DFT results

With r2SCAN, we obtain for a Ti atom occupying a Nb lattice site in NbSe4Tl3 (I-43m) (1 in 4) (remark: doubtful: it includes the strain energy of another functional's geometry) a substitution energy of 0.45 eV.
With r2SCAN, we obtain for As4LaSr2Ta (C2/m) a calculated energy gap of 0.00 eV.
Calculations on CsCl-type CsI with PBE yield a calculated largest gap near EF of 3.669 eV and a calculated gap between the highest occupied and lowest unoccupied levels of 3.669 eV. In experiments on it, the band gap is 6.1 eV (300 K, Tl-activated scintillator).
With PBE, we obtain for C2LiMgNaO6 (R3) a mean atomic volume of 10.7 A^3/atom.
Calculations on CGeSiSn (Cm) with r2SCAN yield a mean atomic volume of 18.3 A^3/atom.
Calculations on the (11-20) surface of A-type Y2O3 (P-3m1) (11.0 Å film) with PBE yield a surface energy of 1.38 J m⁻². Experimentally, Y2O3 (cubic, Ia-3) has a mean surface energy of 1.66 J/m² (surface enthalpy).
With HSE06@PBE, we obtain for rhombohedral GeTe(11-20) surface (4.2 Å film) an electron affinity of 3.76 eV. In experiments on GeTe (R3m), the electron affinity is 4.2 eV (2e+20 carriers per cm³, from Al-Al2O3-GeTe junction, tunnelling).
With PBEsol, we obtain for Co2P (Pnma) a mean atomic volume of 10.2 A^3/atom. When it is measured, the volume is 10.92 Å³/atom (diffraction).